First-principles data

## Sn8GePb7 (P-4)
DFT (r2SCAN) results
average volume per atom: 37.4 Å³/atom

## GaScN2 (R-3m, #166)
DFT-PBEsol results
average volume per atom: 10.3 Å³/atom

## Ti2KCsO12I2 (C2, #5), (001) in-plane biaxial strain of +1.6%
hybrid DFT (HSE06) results
average volume per atom: 16.8 Å³/atom

## ZnCdS2 (P-4m2, #115), (110) in-plane biaxial strain of -0.8%
DFT-PBEsol results
average volume per atom: 21.8 Å³/atom

## PtO (F-43m, #216)
DFT (r2SCAN) results
average volume per atom: 14.6 Å³/atom
experimental value: PtO (P42/mmc): volume 12.34 Å³/atom (diffraction)

## Chevrel-phase Mo3S4
DFT (r2SCAN) results
average volume per atom: 19.3 Å³/atom
experimental value: volume 18.99 Å³/atom (diffraction)

## La3Pt3Bi4 (I-43d), +1% biaxial strain in the (001) plane
DFT-PBEsol results
average volume per atom: 26.0 Å³/atom

## Ag6Si (R-3m, #166)
DFT-PBEsol results
average volume per atom: 16.4 Å³/atom

## MoNbSe4 (P-3m1, #164), under uniaxial strain of -0.75% in the [11-20] direction
r2SCAN+D3(BJ) results
average volume per atom: 21.2 Å³/atom

## VNbTi2O8 (P2/m, #10), (001) in-plane biaxial strain of +1.5%
DFT (r2SCAN) results
average volume per atom: 10.9 Å³/atom

## SiGe3N4O2 (P1, #1), (001) in-plane biaxial strain of +4.5%
SevenNet-0 (machine-learned potential) results
average volume per atom: 14.6 Å³/atom

## Ti3ZrB2 (P-1, #2), (100) in-plane biaxial strain of +0.75%
DFT (r2SCAN) results
average volume per atom: 14.1 Å³/atom

## NiPt2Fe3Mn2 (Pmm2, #25)
DFT-PBEsol results
remark: not the ground state; doubtful: it relaxed to a cell whose proportions differ from the given one's by over 8%
average volume per atom: 12.5 Å³/atom

## VCs3Te4 (I-43m, #217)
DFT (LDA) results
average volume per atom: 41.9 Å³/atom

## Ba2SbTaO6 (R-3, #148), P = 6 GPa
rev-vdW-DF2 results
average volume per atom: 15.1 Å³/atom

## NbWCr2 (Fm-3m)
DFT (r2SCAN) results
average volume per atom: 14.1 Å³/atom